First-principles data

With rev-vdW-DF2, we obtain for WMoAs₂Br₂ [P3m1, no. 156] a calculated minimum direct energy gap of 0.880 eV.

Calculations on TiPdGe [Pnma, no. 62] (+1% strain applied along the [001] axis) with MACE-MPA-0 (machine-learned potential) yield an atomic volume of 15.8 Å^3/atom. Measurements on unstrained TiPdGe (P-62m) find a volume of 15.52 Å³/atom (293 K, diffraction).

With BEEF-vdW, we obtain for PtCo₅ [P-62m, no. 189] (remark: doubtful: it includes the strain energy of another functional's geometry) a ΔHf of -0.01 eV/atom.

With DFT-r2SCAN, we obtain for Ca₄Al₄P₄CN₃ [I4mm, no. 107] a density of states N(E) averaged over approximately EF ± 0.4 eV of 0.278 states/eV per atom.